DFT results

Q: What does PBE give for MoCo2Ge (molybdenum cobalt germanide) in Fm-3m?
A: The density of states within about 0.2 eV of the Fermi energy is 1.286 states/eV per atom, the avg. Fermi velocity vF is 1.515 10⁵ m/s, the DOS spin polarization near EF is -19.69 % and the maximum spin magnetic moment on a single atom is 1.137 μ_B.

Task: estimate the PBEsol result for SnGeTe2 in Cm (under biaxial strain of -1.5% in the (100) plane).
Answer: E_strained − E_unstrained 3.681 meV/atom and direction-averaged in-plane stress σip (positive for tension) -1.238 GPa

Task: estimate the PBEsol result for polar orthorhombic zirconia (under biaxial strain of -1% in the (001) plane).
Answer: theoretical energy gap 3.8 eV
As measured, ZrO2 (phase not stated) has a band gap of 5.8 eV (gate oxide).

Task: estimate the PET-OMAD-S (machine-learned potential) result for In2AlP2As in P3m1.
Answer: K0 65 GPa

Task: estimate the PET-OMat-S (machine-learned potential) result for cesium lead chloride (CsPbCl3) in Amm2.
Answer: atomic volume 37 Å3/atom
Experiment gives CsPbCl3 (Pm-3m) a volume of 35.22 Å³/atom (diffraction).

Task: estimate the PBE result for PbSiSb2 in R3m.
Answer: theoretical energy gap 0.0 eV

Q: What does PBE give for TiVSi2 (titanium vanadium silicide) in Cmmm (P = 12 GPa)?
A: The maximum distance from Ti to its first-shell neighbors is 2.802 angstrom and the ΔV/V0 is -6.939 %.

Task: estimate the PBE result for Ta2SiS2 in R-3m (under biaxial strain of -0.5% in the (0001) plane).
Answer: density of states within about 0.2 eV of the Fermi energy 0.347 states/eV per atom

Task: estimate the AM05 result for SnSi4Ge5 in I-4 (under uniaxial strain of +1% in the [001] direction, other dimensions fixed).
Answer: theoretical energy gap 0.6 eV

Q: What does PBE+D3(BJ) give for VPtTe4 (vanadium platinum telluride) in P2/m (under uniaxial strain of +1.5% in the [001] direction, other dimensions fixed)?
A: The density of states within about 0.2 eV of the Fermi energy is 0.577 states/eV per atom, the DOS spin polarization near EF is 45.05 %, the maximum spin magnetic moment on a single atom is 1.623 μ_B, the E_strained − E_unstrained is 1.582 meV/atom and the tension-positive uniaxial stress is 1.384 GPa.

Q: What does PBE give for a 2D sheet of Sn2ZrS6 (tin zirconium sulfide)?
A: The ionization potential (IP) is 6.9 eV.

Q: What does SevenNet-0 (machine-learned potential) give for Ti2V2Mn2FeCo in P4mm?
A: The frequency of the lowest Γ-point optical mode (negative values denote imaginary frequencies) is 84.05 cm^-1.

Q: What does GFN1-xTB (tight binding) give for Ga4PAs2Sb in R3m (under biaxial strain of +1% in the (0001) plane)?
A: The atomic volume is 25 Å3/atom.

Q: What does SevenNet-0 (machine-learned potential) give for a sheet of PbSnI6 (+2.4% biaxial strain in its plane)?
A: The E_strained − E_unstrained is 2.759 meV/atom and the mean in-plane stress (σxx + σyy)/2 (negative in compression) is 0.246 N/m.

Task: estimate the WC result for MgHg2PbO4 (magnesium mercury lead oxide) in Pmmm (P = 3 GPa) (remark: doubtful).
Answer: density of states within about 0.2 eV of the Fermi energy 0.116 states/eV per atom

Q: What does PBE give for HfCoB (hafnium cobalt boride) in Pmma?
A: The maximum spin magnetic moment on a single atom is 0.000 μ_B.

Q: What does PBEsol give for the Tl-Ga compound Tl5Ga3 in C2/m?
A: The volumetric mass density is 10.28 g/cm^3, the average nearest-neighbour interatomic distance is 3.196 angstrom, the unit-cell parameter a is 11.30 angstrom, the unit cell dimension b is 6.496 angstrom, the cell parameter along the c axis is 6.393 angstrom and the conventional unit cell angle β is 122.0 degrees.

Q: What does PBEsol give for SnGe7 (tin germanide) in R3 (under biaxial strain of +2.4% in the (0001) plane)?
A: The density of states within about 0.2 eV of the Fermi energy is 0.307 states/eV per atom.

Q: What does r2SCAN give for Ta3NbN4O4 in Cm (-1% biaxial strain in the (100) plane)?
A: The effective mass of electrons is 0.94 m_0.

Task: estimate the MACE-MPA-0 (machine-learned potential) result for AgCu7O4 in R-3m (remark: doubtful: it relaxed to a cell whose proportions differ from the given one's by over 8%).
Answer: isotropic shear modulus μ (Hill approximation) 8.07 GPa, E_VRH 23.55 GPa, second-order elastic constant C11 102.2 GPa, second-order elastic constant C12 83.74 GPa, second-order elastic constant C13 97.42 GPa and second-order elastic constant C33 125.5 GPa

Q: What does r2SCAN give for InAl3O6 (indium aluminum oxide) in R3 (remark: doubtful: it includes the strain energy of another functional's geometry)?
A: The formation energy from the elements is -2.9 eV/atom.

Task: estimate the PBE result for the Ru-Ir-Co compound RuIr2Co in C2/m (under biaxial strain of +1.6% in the (001) plane).
Answer: unit-cell parameter a 8.984 angstrom, unit cell dimension b 2.732 angstrom, cell parameter along the c axis 4.580 angstrom, volumetric mass density 16.39 g/cm^3, average nearest-neighbour interatomic distance 2.655 angstrom and shortest bond length from Ir to its first coordination sphere 2.644 angstrom

Q: What does revPBE give for hafnium nitride (HfN) in P6_3/mmc?
A: The density of states within about 0.2 eV of the Fermi energy is 0.268 states/eV per atom.

Task: estimate the PBEsol result for SiGeO4 in P6_3mc (remark: doubtful).
Answer: mh* (harmonic average over directions) 1.807 m_0